We ran rVV10 on GaTe (R-3m) (+1.5% uniaxial strain along [11-20]) and found that its volume is 32 Å³/atom. Experiment gives unstrained GaTe (C2/m) a volume of 29.94 Å³/atom (diffraction). When intermetallic Sc₃Au₂Zn₃ (No. 189) is calculated with HSE12s, the volume is 19 Å³/atom. We ran DFT (r2SCAN) on Ru₄Sr₂Ge₂AsP (No. 38) and found that its volume is 19 Å³/atom. When Ga3Al2N5 (I-4m2) is calculated with DFT (PBEsol), the volume is 11 Å³/atom. We ran DFT (PBEsol) on the tin tantalum niobium oxide SnTaNbO₆ (No. 8) (+0.5% biaxial strain in the (001) plane) and found that its volume is 14 Å³/atom. We ran DFT (r2SCAN) on ZrSrP₂O₈ (No. 12) and found that its volume is 14 Å³/atom. When Ta2CrIr (P4/mmm) is calculated with DFT (r2SCAN), the volume is 15 Å³/atom. We ran HSEsol on VAu4 (C2/m) and found that its volume is 17 Å³/atom. When Sr2AlO3H (I4mm) is calculated with PET-OMat-S (machine-learned potential), the volume is 13 Å³/atom. When L10 PtCr is calculated with DFT (r2SCAN), the volume is 14 Å³/atom. We ran hybrid DFT (HSE06) on cubic ScF₃ and found that its volume is 16 Å³/atom. Experimentally, ScF3 (Pm-3m) has a volume of 16.15 Å³/atom (300 K, diffraction). We ran DFT-LDA on the scandium silver selenide ScAgSe₂ (No. 113) and found that its volume is 20 Å³/atom. When BeZn4SeTe4 (Imm2) is calculated with DFT (r2SCAN), the volume is 26 Å³/atom. We ran PET-OMat-S (machine-learned potential) on Sc2NiP (Amm2) and found that its volume is 17 Å³/atom. When intermetallic Zr₂Cd (No. 139) is calculated with SG4, the volume is 21 Å³/atom. We ran rigid-ion Morse (force field) on the scandium titanium oxide Sc₄TiO₈ (No. 12) (+0.75% biaxial strain in the (010) plane) (remark: doubtful: it relaxed to a cell whose proportions differ from the given one's by over 8%) and found that its volume is 13 Å³/atom. When Mg2HgZn2Se5 (I-4m2) is calculated with DFT (PBEsol), the volume is 25 Å³/atom. We ran hybrid DFT (HSE06) on WSnCu₆Se₄S₄ (No. 44) (+0.8% biaxial strain in the (010) plane) and found that its volume is 22 Å³/atom. When intermetallic W₅Ti₃ (No. 115) is calculated with EAM (force field), the volume is 17 Å³/atom. When intermetallic ZrRuZnIn (No. 216) is calculated with r2SCAN-L, the volume is 18 Å³/atom. We ran DFT (r2SCAN) on InAl4Sb5 (R3m) and found that its volume is 31 Å³/atom. We ran PET-OMat-S+D3(BJ) (machine-learned potential) on SrCa2Bi2 (P-3m1) and found that its volume is 37 Å³/atom. When RhAgCu4 (P4/mmm) is calculated with r2SCAN+SOC, the volume is 13 Å³/atom. We ran PET-MAD-S 1.6 (machine-learned potential) on intermetallic HfPd₂ (No. 69) and found that its volume is 17 Å³/atom.